Computed values

According to DFT (PBEsol), BeLiP (P4/nmm) ((001) plane strained biaxially by +1%) has a volume of 13 Å³/atom. In experiments on unstrained BeLiP (P4/nmm), the volume is 13.15 Å³/atom (diffraction). At the rev-vdW-DF2 level, Cr2OSeI2 (Pmm2) shows a volume of 24 Å³/atom. At the PET-OMat-S+D3(BJ) (machine-learned potential) level, ordered Cd0.25Hg0.75Br2 (P-42m) shows a volume of 33 Å³/atom. According to PET-MAD-S 1.6 (machine-learned potential), alpha-AlC2Ti3 ((0001) plane strained biaxially by -1%) has a volume of 13 Å³/atom. At the DFT (PBE) level, ordered GeS1.25Se0.75 (Cm) shows a volume of 22 Å³/atom. According to DFT (LDA), SnSiSe4 (P-3m1) has a volume of 42 Å³/atom. At the DFT (PBE) level, B2Ga2W (Imm2) shows a volume of 13 Å³/atom. At the DFT (r2SCAN) level, B3C3Nb5W (P3m1) (at p = 7.5 GPa) shows a volume of 11 Å³/atom. At the PET-OMAD-S (machine-learned potential) level, Si clathrate VIII shows a volume of 22 Å³/atom. In the lab, Si (Fd-3m) shows a volume of 20.02 Å³/atom (diffraction). According to SevenNet-l3i5 (machine-learned potential), AgF6Rb2Ti (Fm-3m) has a volume of 18 Å³/atom. According to DFT (PBEsol), MoN4Nb2Zr (P-3m1) ((11-20) plane strained biaxially by -2%) has a volume of 11 Å³/atom. At the DFT (PBEsol) level, C2SiTa (P3m1) (at p = 1.5 GPa) shows a volume of 12 Å³/atom. At the DFT (PBEsol) level, Cr2O3 (R-3c) (+1.5% uniaxial deformation along [11-20]) shows a volume of 9 Å³/atom. In the lab, unstrained Cr2O3 (R-3c) shows a volume of 9.65 Å³/atom (diffraction). According to GFN1-xTB (tight binding), fluorite O2Ti has a volume of 9 Å³/atom. Experiment gives O2Ti (P42/mnm) a volume of 10.41 Å³/atom (diffraction). According to DFT (PBE), Fe3Co2Ni7 (Pmmm) has a volume of 11 Å³/atom. According to PBE+U, EuLiP (Pnma) has a volume of 21 Å³/atom. At the DFT (PBEsol) level, ordered PbS0.5Se0.5 (R-3m) shows a volume of 27 Å³/atom. At the DFT (PBEsol) level, AlBa2OsS6 (Fm-3m) shows a volume of 21 Å³/atom. At the SevenNet-l3i5+D3(BJ) (machine-learned potential) level, Sn2S3Se (Pmc21) (+1.2% uniaxial strain along [010]) shows a volume of 24 Å³/atom. According to PET-OMAD-S+D3(BJ) (machine-learned potential), ordered In0.5Ga0.5N (P3m1) has a volume of 13 Å³/atom. At the MACE-MPA-0 (machine-learned potential) level, calcite-type BGaO3 (R-3c) ((0001) plane strained biaxially by +1%) shows a volume of 9 Å³/atom. As measured, unstrained BGaO3 (R-3c) has a volume of 8.53 Å³/atom (100 K, diffraction). At the PET-MAD-S 1.6 (machine-learned potential) level, AlAsBSb (Pm) (Pm configuration, 50% heteroatomic pairs) shows a volume of 21 Å³/atom. At the GFN1-xTB (tight binding) level, As2In7P5 (C2) (C2 configuration, 43% heteroatomic pairs) shows a volume of 27 Å³/atom. According to DFT (PBEsol), Bi2FeO6Ru (R3) ((0001) plane strained biaxially by -1.2%) has a volume of 12 Å³/atom.